Experiment gives SnSe (Pnma) a shear modulus of 16 GPa (α), a Young's modulus of 39 GPa (α) and a Poisson's ratio of 0.22 (α). optB86b-vdW predicts that α-SnSe in Pnma has an effective isotropic shear modulus μ of 19.7 GPa, an isotropic Young's modulus of 49.1 GPa, an isotropic transverse contraction ratio of 0.244, an elastic stiffness c11 of 63.9 GPa, an elastic stiffness c12 of 11.9 GPa and an elastic stiffness c13 of 15.1 GPa.
rev-vdW-DF2 predicts that FeV2O4 in Fd-3m has an effective isotropic shear modulus μ of 43.6 GPa, an isotropic Young's modulus of 121 GPa, an isotropic transverse contraction ratio of 0.393, an elastic stiffness c11 of 234 GPa, an elastic stiffness c12 of 167 GPa and an elastic stiffness c13 of 167 GPa.
Experimentally, O8W2Zr (P213) has a C11 of 128.4 GPa (alpha, cubic, 300 K, resonant ultrasound) and a C12 of 75.5 GPa (0 K, resonant ultrasound). revPBE+D3 predicts that alpha-O8W2Zr (remark: D3 may have made this false) has an effective isotropic shear modulus μ of 28.6 GPa, an isotropic Young's modulus of 77.0 GPa, an isotropic transverse contraction ratio of 0.348, an elastic stiffness c11 of 131 GPa, an elastic stiffness c12 of 61.5 GPa and an elastic stiffness c13 of 61.5 GPa.
DFT (LDA) predicts that beta-GaLiO2 has an effective isotropic shear modulus μ of 49.0 GPa, an isotropic Young's modulus of 126 GPa, an isotropic transverse contraction ratio of 0.290, an elastic stiffness c11 of 184 GPa, an elastic stiffness c12 of 78.6 GPa and an elastic stiffness c13 of 63.0 GPa.
In experiments on N4Sn3 (Fd-3m), the shear modulus is 64 GPa (γ, spinel, nanoindentation). B3LYP gives spinel N4Sn3 in Fd-3m an effective isotropic shear modulus μ of 107 GPa, an isotropic Young's modulus of 266 GPa, an isotropic transverse contraction ratio of 0.245, an elastic stiffness c11 of 269 GPa, an elastic stiffness c12 of 126 GPa and an elastic stiffness c13 of 126 GPa.
PBE+D3 predicts that K2Cd(CN)4 in Fd-3m has an effective isotropic shear modulus μ of 2.74 GPa, an isotropic Young's modulus of 7.75 GPa, an isotropic transverse contraction ratio of 0.416, an elastic stiffness c11 of 20.5 GPa, an elastic stiffness c12 of 12.8 GPa and an elastic stiffness c13 of 12.8 GPa.
AM05 gives P12PrRu4 in Im-3 an effective isotropic shear modulus μ of 106 GPa, an isotropic Young's modulus of 266 GPa, an isotropic transverse contraction ratio of 0.255, an elastic stiffness c11 of 320 GPa, an elastic stiffness c12 of 112 GPa and an elastic stiffness c13 of 112 GPa.
When CaMgO6Si2 (C2/c) is measured, the shear modulus is 63.7 GPa (diopside, 298 K, average over crystal directions), the Young's modulus is 160.3 GPa (diopside, isotropic mean value for mineral) and the Poisson's ratio is 0.26 (diopside, polycrystal, quasi-isotropic average). r2SCAN+D3 gives CaMgO6Si2 diopside an effective isotropic shear modulus μ of 76.5 GPa, an isotropic Young's modulus of 189 GPa, an isotropic transverse contraction ratio of 0.239, an elastic stiffness c11 of 225 GPa, an elastic stiffness c12 of 79.8 GPa and an elastic stiffness c13 of 62.8 GPa.
PBE0 gives BaF4Mn in Cmc21 an effective isotropic shear modulus μ of 23.4 GPa, an isotropic Young's modulus of 61.7 GPa, an isotropic transverse contraction ratio of 0.319, an elastic stiffness c11 of 133 GPa, an elastic stiffness c12 of 36.5 GPa and an elastic stiffness c13 of 57.7 GPa.
In the lab, Al2BeO4 (Pnma) shows a shear modulus of 160 GPa (chrysoberyl, single crystal, 298 K, isotropic average), a Young's modulus of 451 GPa (alexandrite) and a Poisson's ratio of 0.3. DFT-HSE06 gives Al2BeO4 in Pnma an effective isotropic shear modulus μ of 163 GPa, an isotropic Young's modulus of 397 GPa, an isotropic transverse contraction ratio of 0.221, an elastic stiffness c11 of 446 GPa, an elastic stiffness c12 of 128 GPa and an elastic stiffness c13 of 112 GPa.
In experiments on Mg (P63/mmc), the shear modulus is 17.3 GPa (single crystal, Hill average of measured single-crystal constants), the Young's modulus is 45 GPa (soft), the Poisson's ratio is 0.277 (hcp (A3)), the C11 is 59.7 GPa (experimental value quoted from the AIP Handbook), the C12 is 25.94 GPa (hcp) and the C13 is 21.7 GPa. RPBE gives hcp Mg in P63/mmc an effective isotropic shear modulus μ of 17.7 GPa, an isotropic Young's modulus of 45.4 GPa, an isotropic transverse contraction ratio of 0.280, an elastic stiffness c11 of 58.8 GPa, an elastic stiffness c12 of 25.2 GPa and an elastic stiffness c13 of 20.1 GPa.
DFT-r2SCAN gives Ca2CuO3 in Immm an effective isotropic shear modulus μ of 71.0 GPa, an isotropic Young's modulus of 179 GPa, an isotropic transverse contraction ratio of 0.262, an elastic stiffness c11 of 192 GPa, an elastic stiffness c12 of 38.8 GPa and an elastic stiffness c13 of 49.6 GPa.